C14H6Br2O2 (P-1): theory against experiment

### Volume
| source | value | notes |
|---|---|---|
| r²SCAN+D3(BJ) | 11.53 Å³/atom | calculated |
| HSE06+D3(BJ) | 11.68 Å³/atom | calculated |
| r²SCAN+rVV10 | 11.36 Å³/atom | calculated |
| PET-OMat-S+D3(BJ) (machine-learned potential) | 11.62 Å³/atom | calculated |
| rVV10 | 11.47 Å³/atom | calculated |
| lab | 11.91 Å³/atom | 100 K, diffraction |